Simulation summary

GeO2 in C2/m, (001) surface, 15.1 Å film by hybrid DFT (HSE06) → calculated smallest valence-to-conduction band gap at the same k-point 4.603 eV; vs observed: bulk GeO2 (rutile, P42/mnm): band gap 4.68 eV
SrAgBi in F-43m, (110) surface, 10.0 Å film by DFT (r2SCAN) → calculated smallest valence-to-conduction band gap at the same k-point 0.463 eV
(001) Pb2SO4F2 surface in C2/c, no. 15, 16.4-Å-thick slab by hybrid DFT (HSE06) → calculated smallest valence-to-conduction band gap at the same k-point 5.101 eV
(010) Ca2ZnO3 surface in Immm, no. 71, 14.0-Å-thick slab by r2SCAN+D3(BJ)-ATM → calculated smallest valence-to-conduction band gap at the same k-point 3.214 eV
LuBiO2 in R-3m, (11-20) surface, 3.4 Å film by hybrid DFT (HSE06) → calculated smallest valence-to-conduction band gap at the same k-point 0.438 eV
K2TlVSe4 in I-42m, (001) surface, 7.6 Å film by hybrid DFT (HSE06) → calculated smallest valence-to-conduction band gap at the same k-point 2.382 eV
(110) half-Heusler ScNiSb surface, 12.8-Å-thick slab by DFT (LDA) → calculated smallest valence-to-conduction band gap at the same k-point 0.176 eV
GaNbO4 in I4_1md, no. 109 by r2SCAN+rVV10 → calculated smallest valence-to-conduction band gap at the same k-point 2.366 eV
SnPt3S4Se4 in Cm by DFT (LDA) (remark: doubtful: the gap is so narrow that the bands may be crossed or inverted) → calculated smallest valence-to-conduction band gap at the same k-point 0.385 eV
(100) BaCrO4 surface in I4_1/amd, no. 141, 11.7-Å-thick slab by vdW-DF3-opt2 → calculated smallest valence-to-conduction band gap at the same k-point 2.731 eV; vs observed: bulk BaCrO4 (Pnma): band gap 2.6 eV
ordered ZrSe1.5Te0.5 in C2/m, no. 12, nanosheet, 2 monolayers by DFT (r2SCAN) → calculated smallest valence-to-conduction band gap at the same k-point 0.287 eV
ordered In0.5Al0.5As in P3m1, no. 156 by DFT (r2SCAN) → calculated smallest valence-to-conduction band gap at the same k-point 1.076 eV
(11-20) RaCd2As2 surface in P-3m1, no. 164, 6.8-Å-thick slab by hybrid DFT (HSE06) → calculated smallest valence-to-conduction band gap at the same k-point 0.743 eV
(11-20) GaAl2N2P surface in P3m1, no. 156, 8.3-Å-thick slab by HISS → calculated smallest valence-to-conduction band gap at the same k-point 1.813 eV
GaSeF in Pnnm, no. 58, nanosheet, 2 monolayers by HSE06+D3 → calculated smallest valence-to-conduction band gap at the same k-point 4.028 eV
ordered PbS0.2Se0.6Te0.2 in I4mm, no. 107 by HISS → calculated smallest valence-to-conduction band gap at the same k-point 0.939 eV, hole conductivity effective mass (directional harmonic mean) 0.232 m₀
CsCaInBr6 in P312 by DFT (r2SCAN) → calculated smallest valence-to-conduction band gap at the same k-point 3.437 eV
(11-20) ordered Mg0.2Cd0.8Te surface in R3m, no. 160, 4.6-Å-thick slab by HISS → calculated smallest valence-to-conduction band gap at the same k-point 3.178 eV
BiInO3 in Pna21 by hybrid DFT (HSE06) → calculated smallest valence-to-conduction band gap at the same k-point 4.364 eV
PbO2 in C2/m by DFT (r2SCAN) (remark: doubtful: the gap is so narrow that the bands may be crossed or inverted) → calculated smallest valence-to-conduction band gap at the same k-point 0.161 eV
YCuOSe in P4/nmm, no. 129 by WC → calculated smallest valence-to-conduction band gap at the same k-point 1.138 eV; vs observed: band gap 2.58 eV (tetragonal layered LaCuOS-type, powder, diffuse reflectance)
HfSSe in P2_1/m, no. 11, nanosheet, 2 monolayers by MS2 → calculated smallest valence-to-conduction band gap at the same k-point 0.909 eV
(010) ordered In0.5Al0.5Se surface in P-1, no. 2, 15.1-Å-thick slab by DFT (r2SCAN) → calculated smallest valence-to-conduction band gap at the same k-point 1.845 eV
marcasite-type OsTe2 by HSEsol → calculated smallest valence-to-conduction band gap at the same k-point 1.573 eV
(100) Ag2CdSiTe4 surface in I-42m, no. 121, 15.7-Å-thick slab by hybrid DFT (HSE06) → calculated smallest valence-to-conduction band gap at the same k-point 1.489 eV
MgGa2Te4 in I-42m, no. 121 by HISS → calculated smallest valence-to-conduction band gap at the same k-point 1.617 eV
(001) KAsF6 surface in C2/m, no. 12, 12.6-Å-thick slab by HSE12 → calculated smallest valence-to-conduction band gap at the same k-point 9.041 eV
HfSn2S4Se2 in C2/m, no. 12 by HSE12s → calculated smallest valence-to-conduction band gap at the same k-point 1.537 eV
Li3Tl2Br5 in C2/m, no. 12 by hybrid DFT (HSE06) → calculated smallest valence-to-conduction band gap at the same k-point 4.291 eV
ordered MgSe0.5Te0.5 in R3m, no. 160 by DFT (LDA) → calculated smallest valence-to-conduction band gap at the same k-point 1.559 eV
SnF3 in Fm-3m by hybrid DFT (HSE06) → calculated smallest valence-to-conduction band gap at the same k-point 4.906 eV
(100) K2HOBr surface in P2_1/m, no. 11, 6.3-Å-thick slab by PBE0@PBE → calculated smallest valence-to-conduction band gap at the same k-point 5.544 eV